DFT results

hexagonal La2O3 by r²SCAN+rVV10 → average volume per atom 16.2 Å³/atom [observed: La2O3 (Ia-3): volume 18.62 Å³/atom (diffraction)]
MgZn2In2O6 (R3m), biaxially strained by +2% in the (11-20) plane by PBEsol → lowest q = 0 optical phonon frequency ν_opt (minus sign if imaginary) 53.63 cm-1
Heusler TiCu2Al, biaxially strained by -0.8% in the (001) plane by MS0 → average volume per atom 13.2 Å³/atom [observed: unstrained TiCu2Al (Fm-3m): volume 13.66 Å³/atom (diffraction)]
Zn4STe3 (P3m1) by r2SCAN → average volume per atom 26.3 Å³/atom
Cu3Ge (Pm-3m) by r2SCAN → DOS within ~0.2 eV of EF 0.302 states/eV per atom, mean magnitude of the group velocity on the Fermi surface 10.18 10⁵ m/s, Drude plasma energy ħω_p averaged over directions 8.436 eV, orientation-averaged ρλ product 7.481 10⁻¹⁶ Ω m²
LaAuPb (P63mc) by PBEsol → crystal density 11.43 g cm⁻³, average nearest-neighbor distance ⟨dNN⟩ 2.973 Å, a 4.843 Å, c-axis length 7.771 Å, ⟨dNN⟩ (Au site, 7-fold coordination) 3.030 Å
V2WRh (P4/mmm) by r2SCAN → average volume per atom 14.0 Å³/atom
SrCu2Al (R-3m) by r2SCAN (remark: without LO-TO splitting) → highest optical phonon frequency at Γ 325 cm-1